Relaxed structures from a DFT study of C on O's site in CeO2 (Fm-3m)

They can include metastable forms and reference structures, such as a clean host or a free molecule. Learned potentials proposed many of the starting structures, and made any amorphous part.

A periodic cell (CCe20O39, charge +5, net moment 1 μB), relaxed in HSE06 with forces of up to 0.18 eV/Å left:
60
Lattice="-2.7188 5.4377 8.1565 8.1565 5.4377 2.7188 -8.1565 5.4377 -2.7188" pbc="T T T"
O -4.075 4.105 -1.336
O -4.289 6.859 -1.317
Ce -2.755 2.778 -0.094
Ce -0.013 5.435 0.011
Ce -5.409 5.342 0.089
Ce -2.834 8.024 0.062
C 0.723 1.799 0.592
O -0.36 1.481 1.104
O -6.805 6.844 1.195
O -4.113 4.038 1.325
O 1.363 6.795 1.327
O -1.469 9.484 1.331
O -1.385 4.026 1.401
O 1.407 4.052 1.396
O 4.147 4.197 1.388
O -4.085 6.71 1.388
O -4.143 9.443 1.389
O 1.305 9.563 1.352
O -1.355 6.773 1.484
Ce -2.708 5.413 2.744
Ce 2.797 5.502 2.71
Ce -5.45 8.133 2.725
Ce 0.022 8.127 2.775
Ce -2.838 10.754 2.789
Ce 0.003 2.969 2.953
O -1.419 12.261 3.923
O 4.357 6.747 4.039
O -9.532 9.493 4.028
O -1.327 4.132 4.129
O -4.053 6.829 4.065
O 1.497 6.827 4.055
O -4.106 9.505 4.111
O -1.407 9.521 4.052
O 1.331 9.518 4.091
O -6.807 9.558 4.117
O -4.157 12.191 4.085
O 1.369 4.172 4.158
O -1.275 6.84 4.376
Ce -2.755 13.473 5.337
Ce -2.771 8.221 5.4
Ce 2.762 8.176 5.427
Ce -0.036 10.893 5.38
Ce 0.125 5.452 5.457
Ce -5.506 10.885 5.474
O 4.141 9.497 6.738
O -1.42 12.201 6.72
O 1.334 12.281 6.721
O -4.059 6.649 6.786
O 1.272 6.884 6.791
O -4.066 9.441 6.806
O -1.289 9.483 6.764
O 1.464 9.619 6.768
O -4.194 12.1 6.871
O -1.518 6.875 7.661
Ce -2.912 15.745 7.977
Ce 0.276 8.462 8.143
Ce 2.782 10.964 8.107
Ce 0.001 13.569 8.127
O 4 9.271 9.403
O 1.36 12.315 9.465

A periodic cell (CCe20O39, charge +4), relaxed in HSE06 with forces of up to 0.15 eV/Å left:
60
Lattice="-2.7188 5.4377 8.1565 8.1565 5.4377 2.7188 -8.1565 5.4377 -2.7188" pbc="T T T"
O -4.081 4.102 -1.341
O -4.248 6.844 -1.319
Ce -2.743 2.775 -0.095
Ce -0.008 5.455 0.014
Ce -5.415 5.361 0.074
Ce -2.828 8.035 0.051
C 0.818 1.726 0.742
O -0.366 1.399 1.126
O -6.796 6.839 1.22
O -4.113 4.043 1.324
O 1.343 6.92 1.316
O -1.461 9.468 1.33
O -1.37 4.009 1.364
O 4.135 4.168 1.395
O 1.425 4.27 1.428
O -4.08 6.721 1.38
O -4.131 9.452 1.393
O 1.311 9.621 1.35
O -1.356 6.757 1.491
Ce -2.708 5.406 2.739
Ce 2.794 5.52 2.705
Ce -5.444 8.131 2.723
Ce 0.022 8.149 2.761
Ce -2.819 10.758 2.787
Ce 0.06 2.947 2.863
O -1.413 12.249 3.929
O 4.374 6.759 4.045
O -9.534 9.479 4
O -1.311 4.116 4.078
O -4.06 6.815 4.058
O 1.486 6.83 4.054
O -4.097 9.502 4.107
O -1.402 9.515 4.062
O 1.332 9.522 4.094
O -6.801 9.552 4.113
O -4.156 12.193 4.082
O 1.382 4.156 4.155
O -1.292 6.825 4.385
Ce -2.729 13.481 5.316
Ce 0.119 5.434 5.442
Ce -2.783 8.203 5.419
Ce 2.737 8.178 5.441
Ce -0.034 10.888 5.387
Ce -5.505 10.891 5.468
O 4.131 9.494 6.729
O -1.407 12.188 6.713
O 1.333 12.27 6.723
O -4.087 6.655 6.763
O 1.263 6.868 6.788
O -4.086 9.45 6.788
O -1.327 9.46 6.788
O 1.423 9.595 6.786
O -4.174 12.113 6.866
O -1.527 6.809 7.715
Ce -2.918 15.786 7.956
Ce 2.747 10.937 8.098
Ce -0.005 13.592 8.131
Ce 0.176 8.421 8.193
O 3.996 9.282 9.381
O 1.347 12.306 9.462

A periodic cell (CCe20O39, charge +3, net moment 1 μB), relaxed in HSE06 with forces of up to 0.49 eV/Å left:
60
Lattice="-2.7188 5.4377 8.1565 8.1565 5.4377 2.7188 -8.1565 5.4377 -2.7188" pbc="T T T"
O -4.145 6.72 -1.357
C -6.805 6.798 -0.737
Ce -2.637 2.596 -0.048
Ce -5.138 5.088 -0.001
Ce -0.016 5.469 0.005
Ce -2.76 8.134 0.023
O -6.815 6.781 0.468
O -1.435 4.212 1.341
O -1.353 9.547 1.348
O 1.419 9.535 1.33
O -4.002 3.948 1.384
O 1.323 4.049 1.36
O 4.073 4.03 1.375
O -4.178 6.742 1.413
O 1.339 6.801 1.371
O -1.41 6.871 1.411
O -4.082 9.491 1.375
Ce -0.3 3.072 2.745
Ce 2.709 5.424 2.707
Ce 0.013 8.17 2.732
Ce -2.674 10.905 2.701
Ce -2.797 5.569 2.774
Ce -5.368 8.286 2.801
O 4.136 6.727 4.017
O 1.293 4.047 4.135
O -1.479 4.227 4.114
O 1.385 6.791 4.083
O 6.9 6.845 4.065
O -4.087 6.867 4.119
O -9.524 9.474 4.057
O -6.781 9.557 4.119
O -4.063 9.559 4.081
O -1.35 9.567 4.07
O 1.408 9.551 4.109
O -4.043 12.253 4.066
O -1.305 12.328 4.114
O -1.34 6.877 4.174
Ce 2.731 8.128 5.446
Ce -5.404 10.882 5.438
Ce -2.754 13.58 5.45
Ce 0.022 5.484 5.502
Ce -2.704 8.169 5.476
Ce -0.092 10.808 5.478
O 1.328 12.257 6.521
O -4.069 6.726 6.786
O 1.393 6.827 6.795
O -6.677 9.367 6.777
O -4.015 9.477 6.8
O -1.328 9.513 6.78
O 1.323 9.516 6.83
O 4.013 9.553 6.801
O -4.119 12.212 6.812
O -1.394 12.202 6.825
O -1.333 6.778 6.995
Ce 0.078 8.213 8.122
Ce 2.708 10.851 8.124
Ce -0.019 13.551 8.098
Ce -2.772 16.195 8.081
O 1.341 12.158 9.394
O 4.067 9.477 9.519

A periodic cell (CCe20O39, charge +2), relaxed in HSE06 with forces of up to 0.21 eV/Å left:
60
Lattice="-2.7188 5.4377 8.1565 8.1565 5.4377 2.7188 -8.1565 5.4377 -2.7188" pbc="T T T"
C -6.798 6.807 -0.729
Ce -2.666 2.632 -0.039
Ce -5.207 5.167 -0.015
Ce -0.013 5.465 0.009
Ce -2.742 8.139 0.02
O -6.806 6.786 0.525
O 1.352 4.089 1.347
O -1.426 4.192 1.324
O 1.391 9.505 1.324
O -4.022 3.972 1.383
O 4.084 4.041 1.381
O -4.14 6.772 1.417
O 1.346 6.804 1.374
O -1.392 6.856 1.406
O -4.072 9.502 1.374
O -1.353 9.539 1.354
Ce -0.233 2.993 2.718
Ce 2.707 5.432 2.708
Ce 0.011 8.164 2.732
Ce -2.687 10.904 2.702
Ce -2.777 5.53 2.76
Ce -5.367 8.274 2.784
O 4.103 6.746 4.022
O 1.327 4.066 4.136
O -1.46 4.194 4.099
O 1.371 6.794 4.082
O 6.838 6.818 4.062
O -4.083 6.852 4.118
O -9.519 9.481 4.056
O -6.784 9.55 4.114
O -4.071 9.547 4.077
O -1.365 9.549 4.071
O 1.372 9.534 4.123
O -4.056 12.252 4.063
O -1.329 12.288 4.124
O -1.347 6.855 4.172
Ce 2.725 8.138 5.439
Ce -5.405 10.881 5.44
Ce -2.743 13.586 5.444
Ce 0.016 5.468 5.488
Ce -2.711 8.159 5.476
Ce -0.091 10.801 5.473
O 1.338 12.249 6.517
O -4.072 6.742 6.791
O 1.381 6.82 6.791
O -6.694 9.392 6.77
O -4.025 9.486 6.79
O -1.334 9.507 6.778
O 1.322 9.511 6.843
O 4.02 9.546 6.804
O -6.807 12.191 6.791
O -4.092 12.221 6.808
O -1.381 12.205 6.829
O -1.341 6.779 6.995
Ce 0.064 8.2 8.149
Ce 2.713 10.855 8.127
Ce -0.015 13.56 8.105
Ce -2.762 16.219 8.11
O 1.346 12.172 9.394
O 4.079 9.494 9.523

A periodic cell (CCe20O39, charge +1, net moment 1 μB), relaxed in HSE06 with forces of up to 0.67 eV/Å left:
60
Lattice="-2.7188 5.4377 8.1565 8.1565 5.4377 2.7188 -8.1565 5.4377 -2.7188" pbc="T T T"
O -3.997 6.715 -1.318
C -6.78 6.824 -0.889
Ce -2.684 2.635 -0.033
Ce -5.214 5.185 -0.025
Ce -0.01 5.472 0.009
Ce -2.732 8.152 0.025
O -6.785 6.815 0.402
O -1.44 4.185 1.322
O 1.396 9.495 1.332
O -4.034 3.984 1.388
O 4.111 4.068 1.442
O 1.313 4.159 1.391
O -4.155 6.774 1.437
O 1.341 6.826 1.38
O -1.4 6.854 1.395
O -4.062 9.51 1.405
O -1.346 9.544 1.359
Ce -0.227 2.982 2.701
Ce 2.703 5.438 2.719
Ce 0.009 8.168 2.728
Ce -2.69 10.901 2.71
Ce -2.781 5.527 2.764
Ce -5.372 8.265 2.785
O 4.075 6.755 4.025
O 1.329 4.058 4.148
O -1.453 4.186 4.096
O -4.086 6.841 4.134
O -1.354 6.849 4.137
O 1.355 6.803 4.084
O 6.791 6.827 4.083
O -9.506 9.468 4.057
O -6.78 9.527 4.122
O -4.066 9.539 4.09
O -1.365 9.539 4.071
O 1.371 9.547 4.124
O -4.034 12.251 4.063
O -1.307 12.284 4.134
Ce -5.395 10.879 5.443
Ce 0.012 5.468 5.49
Ce -2.71 8.148 5.481
Ce 2.713 8.139 5.456
Ce -0.083 10.789 5.485
Ce -2.729 13.586 5.45
O 1.346 12.245 6.504
O -4.091 6.754 6.809
O 1.406 6.773 6.778
O -6.709 9.389 6.773
O -4.049 9.49 6.798
O -1.376 9.521 6.769
O 1.345 9.524 6.834
O 4.031 9.538 6.807
O -4.05 12.233 6.801
O -1.361 12.203 6.836
O -1.387 6.736 6.907
Ce 2.707 10.839 8.14
Ce -0.017 13.561 8.111
Ce -2.748 16.237 8.117
Ce 0.026 8.159 8.203
O 1.336 12.176 9.389
O 4.088 9.498 9.519

A periodic cell (CCe20O39, net moment 2 μB), relaxed in HSE06:
60
Lattice="-2.7188 5.4377 8.1565 8.1565 5.4377 2.7188 -8.1565 5.4377 -2.7188" pbc="T T T"
C -6.796 6.8 -1.363
O -4.104 6.794 -1.36
Ce -2.694 2.702 -0.008
Ce -5.404 5.359 0.032
Ce 0.001 5.451 0
Ce -2.744 8.14 0.002
O -6.8 6.805 1.33
O -1.384 9.496 1.349
O -4.077 4.062 1.363
O -1.375 4.096 1.355
O 1.359 4.146 1.356
O -4.065 6.789 1.376
O -1.358 6.796 1.365
O 1.359 6.8 1.356
O -4.093 9.506 1.353
O 1.359 9.455 1.356
Ce -2.722 5.454 2.724
Ce 2.717 5.451 2.712
Ce 0.003 8.15 2.714
Ce -5.441 8.165 2.71
Ce -2.713 10.873 2.711
Ce -0.034 2.803 2.751
O -1.367 4.1 4.076
O 1.353 4.104 4.1
O -4.078 6.804 4.075
O -1.357 6.81 4.095
O 1.369 6.804 4.072
O 4.098 6.79 4.073
O 6.824 6.795 4.073
O -9.515 9.504 4.06
O -6.8 9.532 4.09
O -4.078 9.52 4.075
O -1.357 9.531 4.059
O 1.357 9.504 4.091
O -4.079 12.234 4.075
O -1.38 12.248 4.089
Ce 2.727 8.145 5.437
Ce -2.716 8.164 5.44
Ce -5.444 10.873 5.438
Ce -0.006 10.898 5.409
Ce -2.727 13.583 5.431
Ce 0.005 5.461 5.459
O -4.093 6.79 6.774
O -1.358 6.806 6.819
O 1.378 6.811 6.78
O -6.773 9.496 6.801
O -4.063 9.507 6.796
O -1.353 9.542 6.769
O 1.367 9.538 6.792
O 4.077 9.519 6.794
O -4.098 12.228 6.796
O -1.369 12.242 6.797
O 1.357 12.247 6.774
Ce 0.034 8.241 8.118
Ce 2.722 10.892 8.145
Ce -2.754 16.235 8.118
Ce -0.003 13.587 8.155
O 1.374 9.533 9.514
O 4.076 9.5 9.505
O 1.357 12.234 9.503

A periodic cell (CCe20O39, charge -1, net moment 1 μB), relaxed in HSE06 with forces of up to 0.10 eV/Å left:
60
Lattice="-2.7188 5.4377 8.1565 8.1565 5.4377 2.7188 -8.1565 5.4377 -2.7188" pbc="T T T"
C -6.791 6.791 -1.368
Ce -2.726 2.715 -0.013
Ce -5.423 5.42 -0.025
Ce -2.718 8.152 -0.006
Ce -0.021 10.852 -0.001
O -1.383 4.095 1.332
O 1.353 4.137 1.347
O -4.088 4.077 1.351
O 4.091 4.094 1.369
O -6.804 6.801 1.353
O -4.064 6.814 1.364
O -1.358 6.797 1.351
O 1.356 6.795 1.35
O 1.352 9.449 1.351
O -4.089 9.521 1.353
O -1.381 9.505 1.364
Ce -0.028 2.745 2.704
Ce -2.727 5.448 2.707
Ce 2.703 5.443 2.711
Ce -5.446 8.16 2.7
Ce -0.002 8.154 2.711
Ce -2.732 10.879 2.708
O -1.376 4.091 4.066
O 1.362 4.099 4.087
O -4.081 6.797 4.066
O -1.37 6.8 4.075
O 1.343 6.803 4.067
O 4.045 6.801 4.07
O 6.721 6.801 4.064
O -9.502 9.504 4.053
O -6.797 9.516 4.07
O -4.082 9.518 4.069
O -1.367 9.517 4.064
O 1.338 9.502 4.086
O -4.084 12.242 4.067
O -1.384 12.225 4.085
Ce -0.003 5.443 5.44
Ce -2.718 8.16 5.438
Ce 2.707 8.158 5.426
Ce -5.431 10.878 5.427
Ce -0.005 10.879 5.416
Ce -2.715 13.594 5.427
O -4.106 6.812 6.77
O -1.37 6.806 6.786
O 1.371 6.787 6.772
O -6.786 9.506 6.771
O -4.076 9.518 6.785
O -1.369 9.537 6.766
O 1.368 9.527 6.793
O 4.074 9.521 6.786
O -6.718 12.237 6.789
O -4.047 12.237 6.783
O -1.347 12.242 6.79
O 1.365 12.237 6.782
Ce -2.711 10.88 8.145
Ce 2.719 10.886 8.147
Ce -0.006 13.591 8.146
Ce 0.025 8.179 8.157
O 4.078 9.511 9.5
O 1.348 12.234 9.504

A periodic cell (CCe20O39, charge -2), relaxed in HSE06:
60
Lattice="-2.7188 5.4377 8.1565 8.1565 5.4377 2.7188 -8.1565 5.4377 -2.7188" pbc="T T T"
C -6.797 6.8 -1.363
Ce 0.032 0.036 0.025
Ce -2.728 2.728 -0.001
Ce -5.47 5.473 -0.032
Ce -2.71 8.165 -0.006
O -1.377 4.096 1.327
O -1.354 6.798 1.334
O -4.083 4.079 1.367
O 1.359 4.15 1.356
O 4.095 4.095 1.386
O -6.796 6.798 1.446
O -4.059 6.828 1.37
O 1.359 6.8 1.356
O 4.073 6.798 1.378
O -4.075 9.53 1.366
O -1.373 9.508 1.377
O 1.359 9.45 1.356
Ce 0.029 2.689 2.684
Ce -2.719 5.436 2.701
Ce 2.709 5.439 2.717
Ce -5.441 8.155 2.717
Ce -0.002 8.161 2.706
Ce -2.721 10.882 2.713
O -1.371 6.795 4.031
O -1.371 4.084 4.07
O 1.38 4.092 4.089
O -4.078 6.791 4.074
O 1.338 6.802 4.069
O 4.034 6.806 4.087
O 6.707 6.802 4.076
O -9.487 9.504 4.058
O -6.788 9.508 4.071
O -4.079 9.519 4.075
O -1.369 9.508 4.078
O 1.329 9.505 4.092
O -4.079 12.246 4.075
O -1.374 12.21 4.095
Ce -0.003 5.434 5.426
Ce -2.716 8.155 5.433
Ce 2.704 8.164 5.435
Ce -5.436 10.882 5.437
Ce 0.003 10.872 5.443
Ce -2.705 13.601 5.434
O -1.361 6.798 6.704
O -4.099 6.828 6.78
O 1.373 6.773 6.774
O -6.783 9.508 6.773
O -4.081 9.53 6.784
O -1.38 9.529 6.78
O 1.37 9.521 6.798
O 4.078 9.519 6.794
O -6.707 12.239 6.792
O -4.034 12.243 6.782
O -1.338 12.239 6.799
O 1.371 12.232 6.838
Ce -0.029 8.127 8.185
Ce -2.709 10.877 8.152
Ce 2.719 10.874 8.167
Ce 0.001 13.599 8.163
O 4.083 9.516 9.501

A periodic cell (CCe20O39, charge +2, net moment 2 μB), relaxed in HSE06 with forces of up to 0.11 eV/Å left:
60
Lattice="-2.7188 5.4377 8.1565 8.1565 5.4377 2.7188 -8.1565 5.4377 -2.7188" pbc="T T T"
O -4.05 6.706 -1.338
C -6.808 6.78 -1.021
Ce -2.665 2.614 -0.041
Ce -5.168 5.132 -0.004
Ce -0.014 5.469 0.017
Ce -2.741 8.149 0.032
O -6.83 6.771 0.231
O 1.434 9.477 1.347
O -4.023 3.972 1.386
O 4.078 4.034 1.413
O 1.31 4.095 1.375
O -1.432 4.196 1.354
O -4.187 6.751 1.424
O 1.334 6.795 1.384
O -1.414 6.868 1.408
O -4.077 9.499 1.396
O -1.35 9.55 1.382
Ce -0.274 3.033 2.736
Ce 2.7 5.427 2.72
Ce 0.011 8.17 2.739
Ce -2.683 10.908 2.713
Ce -2.794 5.556 2.772
Ce -5.368 8.281 2.803
O 4.091 6.738 4.027
O 1.3 4.029 4.138
O -1.465 4.21 4.105
O 1.363 6.795 4.091
O -4.083 6.855 4.129
O -1.354 6.865 4.149
O 6.803 6.865 4.086
O -9.5 9.47 4.06
O -6.77 9.546 4.129
O -4.056 9.551 4.091
O -1.353 9.561 4.091
O 1.399 9.564 4.127
O -4.035 12.258 4.07
O -1.288 12.322 4.131
Ce -5.39 10.886 5.447
Ce 0.021 5.476 5.501
Ce 2.719 8.133 5.455
Ce -2.701 8.16 5.491
Ce -0.088 10.797 5.494
Ce -2.736 13.588 5.463
O 1.341 12.247 6.503
O -4.084 6.755 6.8
O 1.404 6.803 6.797
O -6.694 9.386 6.784
O -4.025 9.491 6.808
O -1.346 9.519 6.795
O 4.018 9.553 6.811
O -4.075 12.233 6.815
O -1.378 12.204 6.842
O -1.333 6.776 6.917
O 1.328 9.507 6.851
Ce 2.71 10.846 8.145
Ce -0.017 13.553 8.107
Ce -2.746 16.235 8.129
Ce 0.057 8.179 8.169
O 1.336 12.16 9.397
O 4.074 9.489 9.525

A periodic cell (CCe20O39, charge +6), relaxed in DD-RSH-CAM:
60
Lattice="-2.7188 5.4377 8.1565 8.1565 5.4377 2.7188 -8.1565 5.4377 -2.7188" pbc="T T T"
O -4.995 7.035 -1.075
C -6.015 7.572 -0.54
Ce -2.599 2.648 -0.076
Ce -5.284 4.98 0.132
Ce -2.719 8.26 0.112
O -6.578 7.017 0.45
O -4.114 9.482 1.344
O -3.967 3.921 1.419
O -1.287 4.196 1.352
O 1.329 6.525 1.376
O -4.1 6.715 1.415
O -1.384 6.916 1.376
O 1.409 9.443 1.359
O -1.379 9.557 1.354
O 1.628 3.163 1.645
Ce -2.652 10.864 2.703
Ce 2.801 5.542 2.76
Ce -2.785 5.561 2.762
Ce 0.011 8.118 2.771
Ce -5.398 8.22 2.761
Ce -0.409 2.919 2.854
O 4.187 6.716 4.023
O -4.064 9.514 4.026
O 1.231 4.119 4.121
O -1.319 6.802 4.123
O 6.957 6.849 4.07
O -4.087 6.858 4.105
O 1.451 6.861 4.107
O -9.508 9.542 4.079
O -6.767 9.476 4.104
O -1.36 9.498 4.103
O 1.365 9.587 4.088
O -3.994 12.22 4.057
O -1.299 12.255 4.111
O -1.523 4.145 4.155
Ce -5.328 10.736 5.33
Ce -2.698 8.115 5.445
Ce 0.03 5.42 5.457
Ce 2.833 8.084 5.472
Ce -0.138 10.855 5.47
Ce -2.818 13.634 5.474
O 1.279 12.242 6.536
O -4.015 9.47 6.74
O 1.387 9.54 6.676
O -4.066 6.728 6.784
O 4.013 9.538 6.843
O -6.693 9.578 6.806
O -4.366 12.216 6.821
O -1.523 12.301 6.815
O -1.337 6.842 6.923
O 1.445 6.777 6.875
O -1.323 9.614 6.861
Ce 0.152 8.291 7.787
Ce 2.692 10.886 8.132
Ce -2.899 11.041 8.09
Ce -0.023 13.577 8.085
O 1.389 9.575 9.43
O 1.355 12.316 9.443
O 4.093 9.499 9.564
Ce 5.383 10.771 10.774

A periodic cell (CCe20O39, charge +5, net moment 1 μB), relaxed in DD-RSH-CAM with forces of up to 0.25 eV/Å left:
60
Lattice="-2.7188 5.4377 8.1565 8.1565 5.4377 2.7188 -8.1565 5.4377 -2.7188" pbc="T T T"
O -4.072 4.098 -1.332
O -4.275 6.853 -1.32
Ce -2.762 2.787 -0.106
Ce -0.017 5.44 0.009
Ce -5.406 5.336 0.101
Ce -2.829 8.027 0.064
C 0.733 1.809 0.612
O -0.346 1.483 1.115
O -6.8 6.848 1.201
O -4.118 4.045 1.326
O 1.365 6.783 1.325
O -1.47 9.495 1.325
O -1.393 4.028 1.4
O 1.401 4.036 1.393
O -4.08 6.713 1.391
O -4.15 9.446 1.385
O 1.306 9.553 1.358
O -1.354 6.778 1.478
Ce -2.71 5.413 2.744
Ce 2.806 5.506 2.706
Ce -5.455 8.125 2.723
Ce 0.029 8.126 2.773
Ce -2.848 10.749 2.79
Ce -0.009 2.967 2.959
O -1.42 12.255 3.927
O 4.352 6.747 4.035
O -9.529 9.504 4.032
O -1.406 9.516 4.048
O -1.335 4.122 4.129
O -4.062 6.835 4.065
O 1.498 6.829 4.051
O -6.798 9.542 4.116
O -4.1 9.508 4.107
O 1.333 9.521 4.095
O -4.16 12.197 4.086
O 1.357 4.172 4.157
O -1.278 6.833 4.375
Ce -2.762 13.476 5.34
Ce 0.134 5.443 5.447
Ce -2.772 8.231 5.389
Ce 2.759 8.178 5.43
Ce -0.042 10.887 5.379
Ce -5.51 10.889 5.476
O 4.136 9.505 6.74
O -1.421 12.209 6.722
O 1.332 12.264 6.726
O -4.056 6.656 6.793
O 1.268 6.871 6.791
O -4.071 9.449 6.799
O -1.288 9.486 6.759
O 1.463 9.601 6.764
O -4.187 12.107 6.87
O -1.514 6.884 7.684
Ce -2.909 15.763 7.975
Ce 0.284 8.461 8.14
Ce 2.784 10.965 8.104
Ce -0.002 13.562 8.119
O 4.008 9.284 9.406
O 1.429 9.627 9.536
O 1.359 12.309 9.463

A periodic cell (CCe20O39, charge +4), relaxed in DD-RSH-CAM with forces of up to 0.21 eV/Å left:
60
Lattice="-2.7188 5.4377 8.1565 8.1565 5.4377 2.7188 -8.1565 5.4377 -2.7188" pbc="T T T"
O -4.079 4.09 -1.338
O -4.236 6.835 -1.325
Ce -2.751 2.783 -0.105
Ce -0.009 5.459 0.016
Ce -2.824 8.038 0.049
Ce -5.413 5.356 0.083
C 0.838 1.718 0.762
O -0.343 1.392 1.138
O -6.795 6.84 1.229
O -4.118 4.057 1.324
O 1.342 6.919 1.311
O -1.462 9.475 1.325
O -1.376 4.006 1.363
O 4.135 4.155 1.386
O 1.423 4.273 1.433
O -4.077 6.731 1.38
O -4.142 9.461 1.386
O 1.313 9.614 1.357
O -1.356 6.759 1.488
Ce -2.711 5.408 2.738
Ce 2.794 5.519 2.696
Ce -5.448 8.125 2.721
Ce 0.029 8.149 2.758
Ce -2.83 10.757 2.787
Ce 0.049 2.945 2.868
O -1.414 12.248 3.932
O 1.49 6.827 4.048
O 4.381 6.766 4.047
O -9.531 9.486 4.003
O -1.321 4.108 4.074
O -4.068 6.817 4.056
O -6.791 9.544 4.112
O -4.09 9.503 4.101
O -1.402 9.515 4.06
O 1.334 9.522 4.094
O -4.161 12.197 4.085
O 1.367 4.151 4.157
O -1.293 6.823 4.386
Ce -2.734 13.484 5.318
Ce 0.126 5.426 5.432
Ce -2.786 8.215 5.408
Ce 2.732 8.182 5.445
Ce -0.04 10.882 5.386
Ce -5.507 10.895 5.473
O 4.125 9.498 6.73
O -1.408 12.19 6.714
O 1.332 12.259 6.73
O -4.085 6.666 6.767
O 1.259 6.862 6.786
O -4.088 9.463 6.782
O -1.327 9.458 6.787
O 1.421 9.582 6.781
O -4.172 12.126 6.866
O -1.517 6.803 7.737
Ce -2.915 15.798 7.956
Ce 2.75 10.938 8.096
Ce -0.006 13.586 8.126
Ce 0.184 8.421 8.19
O 4.002 9.298 9.382
O 1.342 12.294 9.46

A periodic cell (CCe20O39, charge +3, net moment 1 μB), relaxed in DD-RSH-CAM with forces of up to 0.26 eV/Å left:
60
Lattice="-2.7188 5.4377 8.1565 8.1565 5.4377 2.7188 -8.1565 5.4377 -2.7188" pbc="T T T"
O -4.132 6.724 -1.354
C -6.804 6.799 -0.77
Ce -2.642 2.602 -0.045
Ce -5.149 5.097 0.002
Ce -0.021 5.474 0.011
Ce -2.765 8.137 0.028
O -6.815 6.781 0.434
O -1.429 4.196 1.35
O -1.35 9.543 1.347
O 1.423 9.521 1.331
O -4.007 3.96 1.384
O 4.073 4.034 1.373
O 1.322 4.061 1.358
O -4.177 6.743 1.411
O 1.335 6.8 1.374
O -1.41 6.862 1.409
O -4.079 9.495 1.376
Ce -0.288 3.065 2.746
Ce 2.709 5.429 2.705
Ce 0.011 8.165 2.733
Ce -2.669 10.903 2.697
Ce -2.795 5.562 2.776
Ce -5.364 8.291 2.813
O 4.13 6.736 4.021
O 1.292 4.045 4.135
O -1.473 4.213 4.109
O 1.383 6.792 4.084
O 6.884 6.842 4.07
O -4.082 6.859 4.123
O -9.528 9.481 4.056
O -4.066 9.545 4.083
O -6.783 9.554 4.126
O -1.355 9.562 4.072
O 1.409 9.554 4.111
O -4.042 12.245 4.068
O -1.299 12.324 4.116
O -1.344 6.865 4.166
Ce 2.737 8.124 5.445
Ce -5.4 10.885 5.444
Ce -2.754 13.579 5.446
Ce 0.022 5.483 5.501
Ce -2.702 8.166 5.479
Ce -0.096 10.805 5.486
O 1.334 12.252 6.524
O -4.072 6.734 6.788
O 1.392 6.823 6.795
O -6.682 9.386 6.789
O -4.015 9.483 6.803
O -1.324 9.523 6.779
O 1.323 9.506 6.835
O 4.015 9.546 6.801
O -4.112 12.223 6.811
O -1.393 12.208 6.829
O -1.336 6.784 6.982
Ce 0.082 8.214 8.115
Ce 2.708 10.852 8.127
Ce -0.022 13.554 8.102
Ce -2.776 16.189 8.068
O 1.342 12.168 9.401
O 4.065 9.49 9.519

A periodic cell (CCe20O39, charge +2), relaxed in DD-RSH-CAM:
60
Lattice="-2.7188 5.4377 8.1565 8.1565 5.4377 2.7188 -8.1565 5.4377 -2.7188" pbc="T T T"
C -6.798 6.807 -0.769
Ce -2.671 2.64 -0.035
Ce -5.218 5.177 -0.016
Ce -0.015 5.473 0.013
Ce -2.748 8.141 0.027
O -6.807 6.785 0.489
O 1.351 4.1 1.343
O -1.419 4.176 1.331
O 1.395 9.49 1.325
O -4.024 3.981 1.388
O 4.083 4.043 1.382
O -4.141 6.774 1.415
O -1.392 6.846 1.405
O 1.342 6.802 1.379
O -4.067 9.508 1.377
O -1.349 9.535 1.354
Ce -0.219 2.984 2.713
Ce 2.705 5.434 2.706
Ce 0.01 8.161 2.734
Ce -2.682 10.903 2.698
Ce -2.778 5.522 2.762
Ce -5.36 8.277 2.796
O 4.096 6.755 4.022
O 1.326 4.064 4.136
O -1.458 4.186 4.099
O -4.079 6.841 4.124
O 1.369 6.794 4.081
O 6.821 6.815 4.069
O -9.522 9.489 4.055
O -6.784 9.543 4.121
O -4.074 9.532 4.08
O -1.37 9.544 4.073
O 1.374 9.537 4.127
O -4.053 12.241 4.064
O -1.322 12.286 4.127
O -1.348 6.847 4.167
Ce 2.729 8.131 5.437
Ce -5.404 10.886 5.445
Ce -2.738 13.584 5.438
Ce 0.018 5.466 5.486
Ce -2.711 8.154 5.478
Ce -0.096 10.798 5.48
O 1.344 12.242 6.516
O -4.075 6.753 6.795
O 1.379 6.814 6.792
O -6.7 9.41 6.783
O -4.026 9.497 6.792
O -1.331 9.515 6.775
O 4.02 9.536 6.807
O -6.794 12.194 6.793
O -4.086 12.234 6.808
O -1.377 12.212 6.834
O 1.321 9.502 6.851
O -1.347 6.786 6.982
Ce 0.07 8.2 8.14
Ce 2.714 10.856 8.133
Ce -0.019 13.563 8.11
Ce -2.768 16.215 8.097
O 1.345 12.181 9.396
O 4.077 9.508 9.524
